Computed values

SiGe (space group Amm2), +2.4% biaxial strain parallel to (100), zero out-of-plane strain
functional: GGA-PBE
remark: without LO-TO splitting
top zone-centre optical mode: 424 cm⁻¹
measured: Si0.5Ge0.5 (diamond-type random alloy, Fd-3m): highest zone-centre phonon = 490 cm⁻¹ (film, 300 K, Raman scattering)

SnGeO₄ (space group Cmmm), +3% equibiaxial strain in (001)
functional: rev-vdW-DF2
remark: without LO-TO splitting
top zone-centre optical mode: 686 cm⁻¹

Al2AsSb (space group R3m), +1% biaxial strain in the (11-20) plane
functional: PET-OMAD-S (machine-learned potential)
remark: without LO-TO splitting
top zone-centre optical mode: 342 cm⁻¹

Li2AuGa (space group F-43m), at 10 GPa
functional: PET-OMAD-S (machine-learned potential)
remark: without LO-TO splitting
top zone-centre optical mode: 460 cm⁻¹

c-BP
functional: GGA-PBE
remark: without LO-TO splitting
top zone-centre optical mode: 799 cm⁻¹
measured: highest zone-centre phonon = 794 cm⁻¹ (zinc blende, 300 K, Raman scattering)

hexagonal delafossite ScCuO₂
functional: GGA-PBEsol
remark: without LO-TO splitting
top zone-centre optical mode: 740 cm⁻¹

SnPbSr₂O₆ (space group Fm-3m)
functional: MACE-MPA-0 (machine-learned potential)
remark: without LO-TO splitting
top zone-centre optical mode: 746 cm⁻¹

Pb₃Si (space group P3m1)
functional: PET-OMat-S (machine-learned potential)
remark: doubtful: it relaxed to a cell whose proportions differ from the given one's by over 8%; without LO-TO splitting
top zone-centre optical mode: 266 cm⁻¹

Ge₂SnTiO₆ (space group Fm-3m), pressure: 3 GPa
functional: GGA-PBEsol
remark: without LO-TO splitting
top zone-centre optical mode: 896 cm⁻¹

SbVC₂, freestanding sheet, +1.2% in-plane biaxial strain
functional: PET-MAD-S 1.6 (machine-learned potential)
remark: without LO-TO splitting
top zone-centre optical mode: 744 cm⁻¹

cubic TlI
functional: r2SCAN meta-GGA
remark: without LO-TO splitting
top zone-centre optical mode: 29 cm⁻¹
measured: zone-centre TO phonon = 53 cm⁻¹ (CsCl type, infrared absorption)

HfSiO4 (space group Cmmm), +2.4% biaxial strain in the (001) plane, other dimensions held
functional: PET-MAD-S 1.6 (machine-learned potential)
remark: without LO-TO splitting
top zone-centre optical mode: 817 cm⁻¹
measured: unstrained HfSiO4 (I41/amd): highest zone-centre phonon = 1018 cm⁻¹ (Raman spectroscopy)

InNaTe₂ (space group I4/mcm)
functional: GGA-PBE
remark: without LO-TO splitting
top zone-centre optical mode: 182 cm⁻¹

SnCe₂SiO₈ (space group I-4m2), +2% biaxial strain parallel to (110), zero out-of-plane strain
functional: GGA-PBE
remark: without LO-TO splitting
top zone-centre optical mode: 790 cm⁻¹

Cd₃SSeTe (space group P3m1)
functional: PET-OMAD-S (machine-learned potential)
remark: without LO-TO splitting
top zone-centre optical mode: 262 cm⁻¹

Al₂In₅Sb₇ (space group R3m)
functional: MACE-MPA-0 (machine-learned potential)
remark: without LO-TO splitting
top zone-centre optical mode: 285 cm⁻¹

SrSi2 (space group P4132), +1.5% biaxial strain in the (001) plane
functional: GGA-PBEsol
remark: without LO-TO splitting
top zone-centre optical mode: 417 cm⁻¹

CuCoNi (space group I4mm)
functional: PET-OMat-S (machine-learned potential)
remark: without LO-TO splitting
top zone-centre optical mode: 263 cm⁻¹

AuPt (space group P4/mmm), +1% biaxial strain parallel to (110), zero out-of-plane strain
functional: EAM (force field)
remark: without LO-TO splitting
top zone-centre optical mode: 129 cm⁻¹

AlScBi₂O₆ (space group R3)
functional: MACE-MPA-0 (machine-learned potential)
remark: without LO-TO splitting
top zone-centre optical mode: 649 cm⁻¹

BaS₂ (space group C2/c), +2% equibiaxial strain in (001)
functional: GGA-PBEsol
remark: without LO-TO splitting
top zone-centre optical mode: 456 cm⁻¹
measured: BaS2 (C2/c): highest zone-centre phonon = 474 cm⁻¹ (nanostructure, Raman)

Ga₄P₃Sb (space group Cm)
functional: r2SCAN meta-GGA
remark: without LO-TO splitting
top zone-centre optical mode: 376 cm⁻¹

Sn₃ZrS₈ (space group R-3m), +0.75% equibiaxial strain in (0001)
functional: r2SCAN meta-GGA
remark: without LO-TO splitting
top zone-centre optical mode: 331 cm⁻¹

WMoS2Se2 (space group P-6m2), -3.6% biaxial strain in the (0001) plane, other dimensions held
functional: GFN1-xTB (tight binding)
remark: doubtful: it relaxed to a cell whose proportions differ from the given one's by over 8%; without LO-TO splitting
top zone-centre optical mode: 459 cm⁻¹

ZnPbSeTe (space group R3m), cell parameters taken from CdZnSeTe
functional: DFT-LDA
remark: without LO-TO splitting
top zone-centre optical mode: 250 cm⁻¹

Zn₄RbAs₃ (space group P4/mmm), -1.5% equibiaxial strain in (001)
functional: r2SCAN meta-GGA
remark: without LO-TO splitting
top zone-centre optical mode: 239 cm⁻¹

SnSi₅ (space group P3m1)
functional: GFN1-xTB (tight binding)
remark: without LO-TO splitting
top zone-centre optical mode: 466 cm⁻¹

AgNaH₂S₂ (space group Pccm)
functional: PET-OMat-S (machine-learned potential)
remark: without LO-TO splitting
top zone-centre optical mode: 2612 cm⁻¹

RuFeAl2 (space group P4/mmm)
functional: SevenNet-0 (machine-learned potential)
remark: without LO-TO splitting
top zone-centre optical mode: 328 cm⁻¹

Fe₄TaCa (space group F-43m)
functional: MACE-MPA-0 (machine-learned potential)
remark: without LO-TO splitting
top zone-centre optical mode: 267 cm⁻¹

B2 RuZr
functional: SevenNet-0 (machine-learned potential)
remark: without LO-TO splitting
top zone-centre optical mode: 75 cm⁻¹

HfSrCO (space group P3m1)
functional: MACE-MPA-0 (machine-learned potential)
remark: without LO-TO splitting
top zone-centre optical mode: 458 cm⁻¹